NaTaN2 (space group R-3m), -0.8% (11-20) biaxial strain
functional: HSE06@PBE
calculated min. direct gap: 3.085 eV

rutile zinc difluoride (space group P4_2/mnm)
functional: GW (G0W0@PBE)
calculated min. direct gap: 7.120 eV
observed: band gap 7.0 eV

Mg4AgAu3Sb4 (space group P-43m)
functional: PBEsol
K0: 76 GPa

Re3Ga (space group Pm-3n)
functional: PBEsol
remark: without LO-TO splitting
ω_max(Γ): 243 cm⁻¹

Ta2Re3 (space group R-3m)
functional: LDA (VWN)
mean density of states in a window of roughly ±0.2 eV centred on EF: 0.644 states/eV per atom

ScNi (space group Pm-3m)
functional: PBEsol
remark: without LO-TO splitting
ω_max(Γ): 200 cm⁻¹

body-centered cubic metallic lithium, relaxed from bcc
functional: PBEsol
mean atomic volume: 20.3 Å³/atom
observed: volume 21.61 Å³/atom (293 K, diffraction)

MgTe (magnesium telluride) (space group F-43m)
functional: LDA
K0: 39 GPa

Sc2AlN3 (space group I4/mmm), uniaxial [001] strain of +4.5%
functional: TASK
directional harmonic mean hole mass ⟨1/mh*⟩⁻¹: 0.197 m0

KO3Br (space group R3m), +3.6% biaxial strain parallel to (0001), zero out-of-plane strain
functional: HSE06@PBE
remark: doubtful: the step to a band edge, which was taken from another method's bands, may not hold here
calculated band gap Eg: 5.52 eV

WTi3 (space group P4/mmm)
functional: PBEsol
mean atomic volume: 16.2 Å³/atom

NiMo (space group Pm-3m)
functional: PBE
mean density of states in a window of roughly ±0.2 eV centred on EF: 1.635 states/eV per atom
average Fermi velocity: 3.207 10⁵ m/s

B2 ruthenium aluminide, at a pressure of 10 GPa
functional: PBEsol
mean atomic volume: 12.6 Å³/atom
observed: RuAl (Pm-3m) at ambient pressure: volume 13.39 Å³/atom (diffraction)

pyrite-type OsS2 (space group Pa-3)
functional: PBEsol
density ρ: 9.577 g/cm3
⟨dNN⟩: 2.280 angstrom
lattice constant a: 5.608 angstrom
Os-site bond length averaged over the 6 nearest neighbours: 2.342 angstrom
observed: density 9.52 g/cm³ (erlichmanite, from X-ray cell), a = 5.63 Å (C2 (pyrite type), diffraction)

2H graphite (carbon)
functional: rev-vdW-DF2
isotropic shear modulus μ (Hill approximation): 116.5 GPa
aggregate Young's modulus Y (VRH): 281.2 GPa
C11: 1060 GPa
C12: 189.4 GPa
C13: -4.13 GPa
C33: 42.23 GPa
observed: shear modulus 9.7 GPa (graphite, polycrystal, 298 K, isotropic graphite, extrapolated to zero porosity), Young's modulus 1000 GPa (graphite, single crystal, whisker, tensile along whisker axis), C11 1060 GPa (graphite, 298 K, highly ordered pyrolytic graphite, in air), C12 180 GPa (graphite (hexagonal), single crystal), C13 15 GPa (graphite, 298 K, highly ordered pyrolytic graphite, in air), C33 36.5 GPa (graphite, 298 K, highly ordered pyrolytic graphite, in air)

zincblende gallium(III) phosphide, at a pressure of 0.5 GPa
functional: PBE
effective mass of electrons: 0.32 m0
observed: GaP (F-43m): electron mass 0.25 m_e (n-type, cyclotron mass, B along [100], pulsed-field cyclotron resonance)